GaNb₂PbSb₂ (P4̄m2, no. 115) | mBEEF | enthalpy of formation: -0.17 eV/atom
Ca2Zn3Al (Cm) | hybrid DFT (HSE06) | density of states N(E) averaged over approximately E_F ± 0.2 eV: 0.378 states/eV per atom
CoB (P63/mmc), on the lattice of IrB | mBEEF | density of states N(E) averaged over approximately E_F ± 0.2 eV: 0.786 states/eV per atom | mean Fermi velocity ⟨v_F⟩: 2.910 10⁵ m/s | electron spin polarization in an energy window around E_F: -3.31 % | largest atomic spin magnetic moment: 0.963 μB
W4S6TeSe (Cm) | vdW-DF-cx (remark: doubtful: it includes the strain energy of another functional's geometry) | alloy formation enthalpy from the Pm parent compounds W₂S₃Se and W₂S₃Te: 0.430 meV atom⁻¹
TeO2 (Fdd2), +2% uniaxial strain along [010] | DFT (r2SCAN) | average volume per atom: 15.9 Å^3/atom; vs experiment: unstrained TeO2 (P41212): volume = 14.66 Å³/atom (diffraction)
Li₂Na₂SSe (P4mm, no. 99) | PET-OMat-S (machine-learned potential) | enthalpy of formation: -1.20 eV/atom
AlAgSr₂ (C2, no. 5) | optB88-vdW | density of states N(E) averaged over approximately E_F ± 0.4 eV: 0.805 states/eV per atom
Mg6SO3Se2 (P1) | DFT (PBEsol) | lowest optical phonon frequency at Γ (imaginary shown as negative): 60.49 1/cm | mean high-frequency relative permittivity: 4.520 | static refractive index n(0) averaged over directions: 2.126
ZrCu₂Na₂O₄ (C2/m, no. 12) | DFT (r2SCAN) | lowest optical phonon frequency at Γ (imaginary shown as negative): 63.89 1/cm
Ag₆Mg₄SrBa (P6/mmm, no. 191) | optB86b-vdW | density of states N(E) averaged over approximately E_F ± 0.4 eV: 0.473 states/eV per atom
PtNi (R3̄m, no. 166), +2.25% (101̄0) biaxial strain, out-of-plane dimension fixed | DFT (r2SCAN) (remark: without LO-TO splitting) | highest Γ-point phonon frequency: 197 1/cm
Pd₄SiGe (Imma, no. 74) | PET-OMat-S (machine-learned potential) | bulk modulus K: 153 GPa
CuNiAgHf (Pmmm, no. 47) | hybrid DFT (HSE06) (remark: doubtful: it includes the strain energy of another functional's geometry) | enthalpy of formation: 0.04 eV/atom
PtLa₂CaN (P4/mmm, no. 123) | DFT (r2SCAN) | enthalpy of formation: -0.97 eV/atom
TaCu₃S₂Te₂ (Cmm2, no. 35) | hybrid DFT (HSE06) | calculated E_g^dir: 2.474 eV
AlKGeO₄ (I4̄, no. 82), constrained to the KAlSiO₄ lattice | DFT (PBEsol) (remark: without LO-TO splitting) | highest Γ-point phonon frequency: 905 1/cm
TiNbC2 (R3m) | hybrid DFT (HSE06) | average volume per atom: 10.8 Å^3/atom
RhNaF₆ (R3̄, no. 148) | DFT (PBEsol) | density of states N(E) averaged over approximately E_F ± 0.2 eV: 0.918 states/eV per atom | electron spin polarization in an energy window around E_F: -100 % | Hill-averaged shear modulus G_H: 5.77 GPa | VRH Young's modulus: 12.87 GPa | c11: 11.49 GPa | c12: -2.32 GPa
CdSc₂Si₂ (P4/mbm, no. 127) | DFT-LDA | average volume per atom: 17.5 Å^3/atom
beta-mercuric iodide, pressure: 1 GPa | HSE06+D3 | calculated E_g^dir: 2.991 eV; vs experiment: HgI2 (tetragonal, P42/nmc) at ambient pressure: band gap = 2.13 eV (298 K)
CdAlSiN3 (P21) | hybrid DFT (HSE06) | calculated energy gap: 3.27 eV
Cd₂YSbO₆ (R3, no. 146) | HISS | c13: 117.6 GPa | c33: 214.5 GPa | c44: 81.77 GPa | Poisson's ratio ν_H in the Hill approximation: 0.306 | polycrystalline longitudinal elastic wave velocity v_l: 6.365 km/s | transverse acoustic velocity v_T in polycrystalline form: 3.365 km/s
Sn₂SiGeO₈ (I4̄m2, no. 119) | r²SCAN+D3(BJ)-ATM | enthalpy of formation: -2.03 eV/atom
ZnTiZr (P4/nmm, no. 129) | DFT (PBEsol) | in-plane ρλ product: 8.604 10⁻¹⁶ Ω m² | ρλ along the c-axis: 21.79 10⁻¹⁶ Ω m² | Poisson's ratio ν_H in the Hill approximation: 0.342 | polycrystalline longitudinal elastic wave velocity v_l: 5.059 km/s | transverse acoustic velocity v_T in polycrystalline form: 2.479 km/s | elastic Debye temperature θ_D: 318.9 K
Fe6SnGe (P4/mmm), on the lattice of Fe6AlGe | BEEF-vdW | density of states N(E) averaged over approximately E_F ± 0.2 eV: 0.785 states/eV per atom | electron spin polarization in an energy window around E_F: -54.80 % | largest atomic spin magnetic moment: 2.205 μB
KRbTl2O2 (Cm), -2.4% biaxial strain in the (010) plane | DFT (PBEsol) (remark: without LO-TO splitting) | highest Γ-point phonon frequency: 365 1/cm
AlAuHf (F4̄3m, no. 216) | PET-MAD-S 1.6 (machine-learned potential) | polycrystalline longitudinal elastic wave velocity v_l: 4.125 km/s | transverse acoustic velocity v_T in polycrystalline form: 1.891 km/s | elastic Debye temperature θ_D: 232.5 K
AsSeCl (P3m1, no. 156), pressure: 2 GPa | r²SCAN+D3(BJ) (remark: without LO-TO splitting) | highest Γ-point phonon frequency: 288 1/cm
In4Ga2AsP3Sb2 (P1) | DFT (PBEsol) | Hill-averaged shear modulus G_H: 30.16 GPa | VRH Young's modulus: 77.22 GPa | highest Gamma-point phonon wavenumber of the calculated cell: 342.0 1/cm | alloy formation enthalpy from the Cm parent compounds In₂GaAs₂Sb and In₂GaP₂Sb: -1.493 meV atom⁻¹ | Poisson's ratio ν_H in the Hill approximation: 0.280 | empirically estimated Vickers hardness: 4.554 GPa
Cu₂Sn₂AsBiSb₂ (C2, no. 5) | optPBE-vdW | average volume per atom: 29.5 Å^3/atom
Ge₂S₃Se (Pm, no. 6) | rVV10 | lowest optical phonon frequency at Γ (imaginary shown as negative): 83.27 1/cm
Mg₂Sr₂SiGe (P4mm, no. 99) | optB88-vdW | enthalpy of formation: -0.49 eV/atom